DFT results

Ba₂SiTe₄ [P2₁/m, No. 11] was studied in r²SCAN+rVV10, where its cell volume per atom equals 37 Å^3/atom.

Within r²SCAN+rVV10, Ni₄Ir₂Pt₄Cu₁₈Ga₄C [P2/m, No. 10] (no spin) is found to have a cell volume per atom of 12 Å^3/atom.

Within DFT (r2SCAN), CaAlB3O7 [Cmme] is found to have a cell volume per atom of 8 Å^3/atom. In experiments on CaAlB3O7 (Cmme), the volume is 8.51 Å³/atom (diffraction).

Rb₂BaHfO₄ [P2/c, No. 13] was studied in r²SCAN+rVV10, where its cell volume per atom equals 18 Å^3/atom.